DFT results

copper diselenide (P6_3/mmc) was studied in DFT-PBEsol, where its computed band gap equals 0.0 eV. In the lab, CuSe2 (Pa-3) shows a band gap of 0 eV (a metal, no gap).

La4AgZn3 (P4/mmm) was studied in DFT-r2SCAN, where its lattice constant a equals 3.786 Å and its lattice constant c equals 14.95 Å.

A (010)-oriented surface of Ga3BNAs3 (Cm) (t_film = 5.5 Å) was studied in DFT-HSE06, where its computed smallest direct gap equals 0.811 eV.

Within DFT-r2SCAN, a neutral P vacancy (site 6 of 6) in In3AlNP3 (Cm) (48-atom cell) is found to have a mean outward shift of the defect site's first shell of neighbours of -0.138 Å and a largest shift of a host atom of 0.297 Å.